Calculated properties

crystal & space group & theory & theoretical band gap Eg [eV] & observed \\
\hline
PbMnO3 & P63mc & r2SCAN+U & 1.7 & - \\
InAl4Bi2Sb3 & C2, No. 5 & HSE06+D3 & 1.4 & - \\
WSeS & P-6m2, No. 187 & hybrid DFT (HSE06) & 1.2 & WSeS (P3m1): optical gap = 1.9 eV (film, 1 layer, 0 K, photoluminescence) \\
SnS & P2_13, No. 198 & hybrid DFT (HSE06) & 1.4 & SnS (orthorhombic (GeS-type, Pnma)): band gap = 1.16 eV (single crystal, 20 K, x-polarised optical absorption) \\
SrGe(BO3)2 & R-3, No. 148 & hybrid DFT (HSE06) & 6.5 & - \\
CaLa2Ta2N6 & I4/mmm & hybrid DFT (HSE06) & 0.8 & - \\
GaGe2Si2As & P2_12_12_1, No. 19 & r2SCANh & 1.8 & - \\
Nb2Zn3Al3 & Pmmm, No. 47 & DFT (PBEsol) & 0.0 & - \\
chalcopyrite CuBTe2 & - & hybrid DFT (HSE06) & 1.8 & - \\
PbSn3Se4 & P2_1/m, No. 11 & hybrid DFT (HSE06) & 1.1 & - \\
Co2Al4O9 & P-3c1, No. 165 & hybrid DFT (HSE06) & 4.6 & - \\
Sc4TaN5 & I4/m, No. 87 & DFT (r2SCAN) & 0.0 & - \\
Mo2Ge & I4/mcm, No. 140 & DFT (r2SCAN) & 0.0 & - \\
Be5Si2N6 & Pmma & hybrid DFT (HSE06) & 4.3 & - \\
YWN3 & C2/c, No. 15 & hybrid DFT (HSE06) & 3.4 & - \\
NaLiCa4Sb2O2 & P-4m2 & hybrid DFT (HSE06) & 1.8 & - \\